Sr2Rh5Ge4 (Fmmm), Sb_Ge center, substitution level 1/12; vdW-DF3-opt1; density of states within about 0.4 eV of the Fermi level 0.389 states/eV per atom
K2TiSnO6 (P4mm), In_Sn center, substitution level 1/4; DFT-HSE06; density of states within about 0.4 eV of the Fermi level 0.144 states/eV per atom; spin polarisation near the Fermi level -89.23 %; net spin moment of the cell 9 μB; largest spin moment on one atom 0.680 μB
MnCoNiSe3, P substituting for Se (next to 2 Mn and 3 Ni) in a sheet, 1 in 18; r2SCAN+rVV10 (remark: doubtful: the cells may be in different spin or electronic states, so their differences needn't come from the stated change); density of states within about 0.4 eV of the Fermi level 0.494 states/eV per atom; spin polarisation near the Fermi level 28.96 %; net spin moment of the cell 31.73 μB; largest spin moment on one atom 3.944 μB
RhZn7 (Fm-3m), Ir substituting for Rh, 1 in 4; OFR2; density of states within about 0.4 eV of the Fermi level 0.345 states/eV per atom
Sc2Pb3Ge (Pm); optPBE-vdW; density of states within about 0.4 eV of the Fermi level 0.643 states/eV per atom; energy of mixing from ScGe2 and ScPb2 in the Cmcm structure 62.52 meV/atom
Sc2TiB6 (P-31m), Hf substituting for Sc, 1 in 12; optB86b-vdW; density of states within about 0.4 eV of the Fermi level 0.263 states/eV per atom
Ca3Pd2Ga3Ge (P31m); DFT-PBEsol; density of states within about 0.4 eV of the Fermi level 0.399 states/eV per atom
SrRuO3 (monostrontium ruthenate) (I4/mcm); DFT (LDA); density of states within about 0.4 eV of the Fermi level 0.666 states/eV per atom; spin polarisation near the Fermi level -9.38 %; largest spin moment on one atom 0.942 μB; vs measured: SrRuO3 (Pnma): ordered moment 1.4 μB (for Ru, neutron powder diffraction)
C15 TaCr2; HISS; density of states within about 0.4 eV of the Fermi level 0.513 states/eV per atom
Pt2AgIrCu4Al12 (Cm); DFT-HSE06; density of states within about 0.4 eV of the Fermi level 0.159 states/eV per atom; energy of mixing from PtAgCu2Al6 and PtIrCu2Al6 in the P3m1 structure -8.695 meV/atom
Ni6Sn7Bi (Pm), Pb_Sn center (site 5 of 7), substitution level 1/14; DFT-HSE06; density of states within about 0.4 eV of the Fermi level 0.317 states/eV per atom
AgCu6In (P-6m2), v_Cu× center (site 2 of 2), 24-atom host supercell; DFT-r2SCAN; density of states within about 0.4 eV of the Fermi level 0.272 states/eV per atom
NiAu3 (I4/mmm), Pd_Au center (site 3 of 3), 3.33% Pd substitution; DFT-HSE06 (remark: doubtful); density of states within about 0.4 eV of the Fermi level 0.336 states/eV per atom
MgMoSe4 (P2/c); BLYP; density of states within about 0.4 eV of the Fermi level 0.432 states/eV per atom
TiNb3C2P2 (P3m1), Se_P center (next to 3 Nb and 3 Ti), substitution level 1/8; DFT-r2SCAN; density of states within about 0.4 eV of the Fermi level 0.303 states/eV per atom
Sr2CuO3 (distrontium copper trioxide) (Immm), H_O center (next to 2 Cu), 3.7% H substitution; HISS; density of states within about 0.4 eV of the Fermi level 0.081 states/eV per atom